Computed values

crystal & symmetry & case & theory & remark & result & observed \\
\hline
Cd(HF)(AsF6)2 & P21/c & - & r2SCAN meta-GGA & - & nearest neighbours (H–F) 0.94 Å; nearest neighbours (As–F) 1.69 Å; nearest neighbours (Cd–F) 2.26 Å & - \\
Sr2NdSbO6 & P21/c & - & r²SCAN shifted to the HSE06 gap & - & refractive index at long wavelengths 1.88; electronic permittivity 3.54; refractive index at 589 nm 1.91; birefringence at long wavelengths 0.013; birefringence at 589 nm 0.014; Abbe number 45 & - \\
CaAuInAl & C2/m, No. 12 & - & r2SCAN meta-GGA & - & unscreened plasma energy of free electrons 4.51 eV; least unscreened plasma energy over polarisations 4.02 eV; lowest plasmon 12.13 eV; sunlight absorbed by an opaque piece 41 %; daylight through a 10 nm film 20 %; width of hyperbolic range 0.00 eV & - \\
Y3Pt4Ga2 & C2/m, No. 12 & - & r2SCAN meta-GGA & - & volume 20.3 Å³ per atom & - \\
C14H6Br2S4 & P21/c & - & r²SCAN+rVV10 & - & hole mass (along a) 2.2 m_e; hole mass (normal to the ab plane) 37 m_e & - \\
Sc4Ga2O & P2_1/m, No. 11 & - & r2SCAN meta-GGA & - & absorption of a small sphere in water (400 to 700 nm) 21 μm²/μm³; absorption of a small sphere in water (700 to 1350 nm) 5.2 μm²/μm³ & - \\
CaY2Si3O10 & P-1, No. 2 & - & r²SCAN+SOC & - & valence spin splitting 0.00 meV; valence spin splitting coefficient α 0.00 eV Å; conduction spin splitting 0.00 meV; conduction spin splitting coefficient α 0.00 eV Å & - \\
ScIr2Ga3 & Cmcm, No. 63 & 193Ir Mössbauer effect & r2SCAN meta-GGA & - & isomer shift against Ir metal (Ir) 0.02 mm/s & - \\
ScZr9O20 & P1, No. 1 & - & r2SCAN meta-GGA & - & field gradient Vzz (Sc) 2.22 ×10²¹ V/m²; field gradient's asymmetry (Sc) 0.11; quadrupole coupling size (Sc) 11.8 MHz; highest NQR line (Sc) 2.53 MHz & - \\
NaAgNpBr6 & P-31c & - & r²SCAN+U & - & energy above hull 2 meV/atom; density 4.98 g/cm³ & - \\
double perovskite Ca2NiWO6 & - & - & r²SCAN+U & - & hole mass (at 14° from the normal to the ab plane) 3.5 m_e; hole mass (along b) 5.9 m_e; hole mass (at 14° from a) 6.6 m_e & - \\
Cu2TiTe3 & C2/m, No. 12 & - & r2SCAN meta-GGA & - & mean Bader basin volume (Cu) 14.9 Å³; mean Bader basin volume (Ti) 11.2 Å³; mean Bader basin volume (Te) 33.8 Å³ & - \\
ZrMo2O8 & C2/m & - & r²SCAN+rVV10 & - & field gradient Vzz (Zr) 3.79 ×10²¹ V/m²; field gradient's asymmetry (Zr) 0.10; quadrupole coupling size (Zr) 16.1 MHz; highest NQR line (Zr) 4.83 MHz; field gradient Vzz (Mo) 8.83 ×10²¹ V/m²; field gradient's asymmetry (Mo) 0.89 & - \\
Sc4Ru3Ir & I4/mmm, No. 139 & - & r2SCAN meta-GGA & - & colour CIELAB (L*) 70; colour CIELAB (a*) -4; colour CIELAB (b*) 1; colour CIELAB (C*) 4 & - \\
RbClF6 & R-3, No. 148 & - & r2SCAN meta-GGA & - & energy above hull 0.0 meV/atom; cohesive energy 2.19 eV/atom; density 3.20 g/cm³ & - \\
Ta5W4Mn & P4/mmm & - & r2SCAN meta-GGA & - & nearest neighbours (Ta–Mn) 2.71 Å; nearest neighbours (Ta–W) 2.78 Å & - \\
γ-Au5Zn8 & I-43m & - & r2SCAN meta-GGA & - & volume 15.5 Å³ per atom & volume = 15.32 Å³/atom (diffraction) \\
double perovskite Ba2ErSbO6 & - & - & r2SCAN meta-GGA & 4f levels left out & calculated band gap 4.59 eV & - \\
LaCuIn2 & I4/mmm, No. 139 & - & r2SCAN meta-GGA & - & states at the Fermi level 0.49 per eV per atom & - \\
Y2Fe3B6 & Cmmm, No. 65 & - & r2SCAN meta-GGA & - & volume 10.8 Å³ per atom & - \\
TlYSn2Br8 & P2/m, No. 10 & - & r²SCAN+rVV10 & - & electrons per atom (filled shells, Sn 5p) 1.4; electrons per atom (filled shells, Br 4p) 5.4; band centre from the valence band top (filled shells, Br 4p) -2.30 eV & - \\
SrCrAtO6 & P312, No. 149 & - & r2SCAN meta-GGA & - & volume 14.4 Å³ per atom & - \\
MgNi3 & R-3m, No. 166 & - & r2SCAN meta-GGA & - & resistivity times mean free path along worst axis 12.0 ×10⁻¹⁶ Ω m²; spin polarisation of current 29 % & - \\
ordered Ag2Se0.5S0.5 & P4mm, No. 99 & - & HSE06 hybrid DFT & - & calculated least direct gap 2.45 eV; calculated band gap with spin-orbit coupling 1.19 eV & - \\
Cs2YCuBr6 & Fm-3m, No. 225 & - & HSE06 hybrid DFT & - & calculated band gap 4.14 eV & - \\
Nb2Pd8In & C2/m, No. 12 & - & r2SCAN meta-GGA & - & energy of formation -0.40 eV per atom & - \\
MgMnPt2 & Cmmm, No. 65 & - & r2SCAN meta-GGA & - & plasma frequency 5.55 eV; rms Fermi velocity 8.31 ×10⁵ m/s; resistivity times mean free path 13.9 ×10⁻¹⁶ Ω m²; lowest plasma frequency 4.75 eV; highest plasma frequency 6.57 eV; resistivity times mean free path along best axis 10.2 ×10⁻¹⁶ Ω m² & - \\
Y2Ir3Si & R-3m & - & r2SCAN meta-GGA & - & resistivity times mean free path along worst axis 16.8 ×10⁻¹⁶ Ω m² & - \\
Cu3Au-type Pt3Sn & - & - & r2SCAN meta-GGA & - & interband ε2 (3 eV) 18; interband ε2 (5 eV) 9.1 & - \\
Na3Ce2NpTe6 & C2/m, No. 12 & - & r²SCAN+rVV10 & - & electrons per atom (filled shells, Ce 5d) 1.8; electrons per atom (filled shells, Ce 4f) 1.2; band centre from the valence band top (filled shells, Ce 4f) -0.17 eV; electrons per atom (filled shells, Np 6d) 2.0; electrons per atom (filled shells, Np 5f) 4.2; band centre from the valence band top (filled shells, Np 5f) -0.83 eV & - \\
Rb2KPuCl6 & P2_1/c, No. 14 & - & r²SCAN+U & - & magnetisation 0.17 T & - \\
ordered IrGa0.2Al0.8 & P4/mmm, No. 123 & - & r2SCAN meta-GGA & - & mean Bader basin volume (Ir) 21.8 Å³; mean Bader basin volume (Ga) 9.6 Å³; mean Bader basin volume (Al) 4.1 Å³ & - \\